Computed values

Task: estimate the PET-OMAD-S (machine-learned potential) result for Ta2NbMoC2 (P3m1).
Answer: lowest optical-branch frequency at the BZ center (negative for an imaginary mode) 50.22 cm⁻¹

Q: What does revTPSS give for Ca2Br3Cl (Pm) (-1.2% [001] uniaxial strain)?
A: The conduction-band effective mass is 0.77 mₑ.

Task: estimate the DFT-LDA result for HBr phase III (Cmc2_1).
Answer: calculated Eg^dir 4.250 eV

Q: What does MACE-MPA-0 (machine-learned potential) give for Mn2Fe2PdNi3 (Pmmm)?
A: The shear modulus (VRH average) is 81.10 GPa and the E_Hill is 206.6 GPa.

Task: estimate the optB88-vdW result for KLiTaNbO6 (C2).
Answer: directional harmonic mean hole mass ⟨1/mh*⟩⁻¹ 1.512 mₑ

In the lab, C (Fmmm) shows a highest zone-centre phonon of 1584 cm⁻¹ (nanostructure, Raman).
Task: estimate the optB88-vdW result for C (Fmmm) (remark: without LO-TO splitting).
Answer: highest-frequency Γ mode without LO–TO splitting 1554 cm⁻¹

Q: What does DFT (PBEsol) give for CaMg2AsBi (P3m1)?
A: The calculated energy band gap is 0.54 eV.

Q: What does r2SCAN meta-GGA give for YScInN3 (I4mm) (+1% (100) biaxial strain)?
A: The cell length c is 14.19 Å, the theoretical density is 6.110 g/cm^3, the mean NN distance is 2.276 Å, the shortest N nearest-neighbour distance is 2.246 Å, the distance from nitrogen to the furthest atom in its first coordination sphere is 2.585 Å and the perpendicular strain ε⊥ along the (100) normal is -0.531 %.

Task: estimate the DFT (PBEsol) result for a freestanding sheet of Sb2O2ClBr.
Answer: unit cell dimension a 3.757 Å, lattice parameter b 7.506 Å, mean NN distance 2.499 Å, vertical distance between the top and bottom atoms 5.576 Å, shortest O nearest-neighbour distance 2.235 Å and distance from oxygen to the furthest atom in its first coordination sphere 2.249 Å

Q: What does AM05 give for Na2TaNbO6 (Fm-3m) (at p = 2.5 GPa)?
A: The calculated Eg^dir is 1.848 eV.

Q: What does SevenNet-0 (machine-learned potential) give for InHF (F-43m)?
A: The lowest optical-branch frequency at the BZ center (negative for an imaginary mode) is 172.8 cm⁻¹.

Task: estimate the DFT-LDA result for Mg3NiO4 (Pm-3m).
Answer: magnetization M 0.00 Bohr magnetons per atom

Task: estimate the DFT (PBE) result for fcc Ba.
Answer: electronic density of states near the Fermi level (within about 0.2 eV) 1.245 states/eV per atom, C11 8.14 GPa, C12 17.13 GPa and C44 12.04 GPa

Q: What does PBE+D3(BJ) give for Sb2STe2 (P3m1) (-3.6% biaxial strain in the (0001) plane)?
A: The unit cell dimension a is 3.993 Å, the cell length c is 29.84 Å, the theoretical density is 6.417 g/cm^3, the mean NN distance is 2.888 Å, the shortest Te nearest-neighbour distance is 2.936 Å and the distance from tellurium to the furthest atom in its first coordination sphere is 3.138 Å.

When MnPSe3 (R-3) is measured, the ordered moment is 4.74 μB (for Mn, 4.2 K, neutron powder diffraction).
Task: estimate the HSE06 hybrid DFT result for MnPSe3 (R-3) (remark: not the ground state).
Answer: largest local spin magnetic moment μ_spin 4.445 Bohr magnetons

Q: What does SevenNet-l3i5 (machine-learned potential) give for LaRu3GeSi (P-6c2) (remark: doubtful)?
A: The V/N is 17.5 Å³/atom.